DFT results

Q: What does PET-MAD-S 1.6 (machine-learned potential) give for CsK2RbAu2P2 in Pm (remark: without LO-TO splitting)?
A: The maximum zone-center phonon frequency (no LO-TO splitting) is 296 1/cm.

Q: What does MACE-MPA-0 (machine-learned potential) give for AgNb5 in Cmmm (+1.5% uniaxial deformation along [100])?
A: The softest optical mode frequency at q = 0 (negative if unstable) is 72.32 1/cm.

Task: estimate the vdW-DF3-opt1 result for elemental silicon in Ia-3 (+1.2% uniaxial deformation along [111]).
Answer: volume 18.5 A^3/atom
Measurements on unstrained Si (Ia-3) find a volume of 18.26 Å³/atom (diffraction).

Q: What does DFT-r2SCAN give for NbTaW2Si2 in Fmm2 (remark: without LO-TO splitting)?
A: The maximum zone-center phonon frequency (no LO-TO splitting) is 470 1/cm.

Task: estimate the DFT-r2SCAN result for Cu2SrSiAs in I4mm (in the unit cell of SrPd2SiAs).
Answer: density of electronic states g(E) within roughly 0.2 eV on either side of the Fermi level 0.252 states/eV per atom, isotropically averaged Drude plasma energy 4.366 eV, bare in-plane plasma frequency ωp,ab 4.506 eV, Drude plasma energy ħω_p along the c axis 4.071 eV, bulk resistivity × MFP, directional mean 19.29 10⁻¹⁶ Ω m² and in-plane ρλ product 18.80 10⁻¹⁶ Ω m²

Q: What does PBEsol+DMFT give for GaAgPdPt in Cmm2?
A: The calculated bandgap is 0.00 eV.

Task: estimate the DFT-r2SCAN result for AuNi2ZnN in P4/mmm.
Answer: formation energy -0.02 eV/atom

Q: What does DFT-r2SCAN give for Pd2Pt in Cmcm (-3% uniaxial deformation along [001])?
A: The maximum distance from Pt to its first-shell neighbors is 2.850 angstrom and the average transverse strain is 1.448 %.